{"formula": "PdBe3Cd4Sn8P16", "sg": "I-4", "xc": "r2SCAN", "shear elastic modulus [GPa]": 30, "E-modulus [GPa]": 79}
{"formula": "Na12Co4TaO4(CO3)4(PO4)3", "sg": "P1", "xc": "r2SCAN+U", "shear elastic modulus [GPa]": 23, "E-modulus [GPa]": 62}
{"formula": "CsSbSe2", "sg": "P21/c", "xc": "r2SCAN", "shear elastic modulus [GPa]": 8, "E-modulus [GPa]": 20}
{"formula": "Ti6Ge5", "sg": "Ibam", "xc": "r2SCAN", "shear elastic modulus [GPa]": 92, "E-modulus [GPa]": 227}
{"formula": "tetragonal gadolinium molybdate", "xc": "r2SCAN+U", "shear elastic modulus [GPa]": 31, "E-modulus [GPa]": 79}
{"formula": "Cu16CoMo7O32", "sg": "P1", "xc": "r2SCAN", "shear elastic modulus [GPa]": 18, "E-modulus [GPa]": 48}
{"formula": "In4Se3", "sg": "Pnnm", "xc": "r2SCAN+rVV10", "shear elastic modulus [GPa]": 18, "E-modulus [GPa]": 47, "experiment": "Young's modulus 47 GPa (ultrasonic pulse-echo)"}
{"formula": "Co4Al5Si", "sg": "P3m1", "xc": "r2SCAN", "shear elastic modulus [GPa]": 96, "E-modulus [GPa]": 238}
{"formula": "Zn3BeS4", "sg": "I-42m", "xc": "r2SCAN", "shear elastic modulus [GPa]": 42, "E-modulus [GPa]": 108}
{"formula": "CaInI3", "sg": "Cmcm", "xc": "r2SCAN+rVV10", "shear elastic modulus [GPa]": 8, "E-modulus [GPa]": 22}
{"formula": "LaAg5F8", "sg": "I-4m2", "xc": "r2SCAN", "shear elastic modulus [GPa]": 9, "E-modulus [GPa]": 25}
{"formula": "Ta2Cu", "sg": "I4/mcm", "xc": "r2SCAN", "shear elastic modulus [GPa]": 100, "E-modulus [GPa]": 258}
{"formula": "CuHg2BSe4", "sg": "I-42m", "xc": "r2SCAN+rVV10", "shear elastic modulus [GPa]": 20, "E-modulus [GPa]": 54}
{"formula": "SnVO4", "sg": "Cmmm", "xc": "r2SCAN+U", "shear elastic modulus [GPa]": 117, "E-modulus [GPa]": 301}
{"formula": "CaLaGe3", "sg": "Cmcm", "xc": "r2SCAN", "shear elastic modulus [GPa]": 27, "E-modulus [GPa]": 70}
{"formula": "LuZr5Ge4", "sg": "Amm2", "xc": "r2SCAN", "shear elastic modulus [GPa]": 78, "E-modulus [GPa]": 192}